{"formula": "AlGaZnS₄", "sg": "I4̄", "xc": "SevenNet-0 (machine-learned potential)", "volume [Å³/atom]": 21.6}
{"formula": "CeRbS₂", "sg": "R3̄m", "xc": "SOGGA11", "largest spin moment on one atom [μB]": 0.959}
{"formula": "CuRhMo₂", "sg": "Pmmm", "xc": "PBEsol", "density of states within about 0.2 eV of the Fermi level [states/eV per atom]": 0.657, "mean Fermi velocity [10⁵ m/s]": 4.603, "shear modulus (Hill average) [GPa]": 110.3, "Young's modulus (Hill average) [GPa]": 290.1, "Drude plasma energy (mean over directions) [eV]": 6.603, "resistivity times mean free path, ρλ (mean over directions) [10⁻¹⁶ Ω m²]": 7.347}
{"formula": "ordered Sc₀.₂₅In₀.₂₅Al₀.₅N", "sg": "R3̄m", "case": "-3.6% biaxial strain in the (0001) plane", "xc": "PBEsol on HSE06 bands with spin–orbit coupling", "electron mobility at 300 K (mean over directions) [cm²/(V s)]": 244.2, "electron mobility at 300 K (in the strained plane, on average) [cm²/(V s)]": 267.6, "electron mobility at 300 K (normal to the strained plane) [cm²/(V s)]": 197.3, "hole mobility at 300 K (in the strained plane, on average) [cm²/(V s)]": 89.39, "hole mobility at 300 K (normal to the strained plane) [cm²/(V s)]": 55.35}
{"formula": "Ga₂SrB₂N", "sg": "I4/mmm", "case": "at 5 GPa", "xc": "r2SCAN", "lowest optical phonon at the zone centre (negative if imaginary) [cm⁻¹]": 116.6}
{"formula": "rocksaline MoMgN₂", "xc": "RS-DDH", "computed smallest direct gap [eV]": 2.183}
{"formula": "Nb₂ScK₃O₈", "sg": "P3̄m1", "xc": "r2SCAN", "remark": "without LO-TO splitting", "highest zone-center phonon [cm-1]": 900}
{"formula": "KO3", "sg": "P21", "measured": "KO3 (I4/mcm): volume = 16.64 Å³/atom (253 K, diffraction)", "xc": "HSE06", "volume [Å³/atom]": 16.0}
{"formula": "Ca₄LiB₃N₆", "sg": "Im3̄m", "measured": "volume = 12.86 Å³/atom (diffraction)", "xc": "PET-OMat-S+D3(BJ) (machine-learned potential)", "volume [Å³/atom]": 12.6}
{"formula": "Al₂Ru", "sg": "I4/mmm", "case": "+0.75% uniaxial strain along [001]", "xc": "N12", "energy relative to the unstrained cell [meV/atom]": 0.462, "uniaxial stress, positive in tension [GPa]": 1.400}
{"formula": "CaS₂", "sg": "Cmcm", "xc": "r2SCAN", "hole mass (harmonic mean over directions) [m_e]": 0.562}
{"formula": "IrAg2CuAl4", "sg": "P3m1", "case": "-0.8% uniaxial strain along [11-20]", "xc": "PET-MAD-S 1.6 (machine-learned potential)", "remark": "without LO-TO splitting", "highest zone-center phonon [cm-1]": 372}
{"formula": "NbS2IBr", "sg": "P-1", "xc": "r2SCAN+D3(BJ)-ATM", "formation energy [eV/atom]": -1.06}
{"formula": "Ag₅Ba₂AsSe₅S", "sg": "Cm", "xc": "r2SCAN", "formation energy [eV/atom]": -0.75}
{"formula": "ordered Ga₀.₅Al₀.₅P", "sg": "Pmn2₁", "xc": "r2SCAN", "remark": "without LO-TO splitting", "highest zone-center phonon [cm-1]": 440}
{"formula": "RhAgS₂", "sg": "R3̄m", "case": "on the lattice of AuRhS2", "xc": "HSE06", "computed band gap [eV]": 1.80}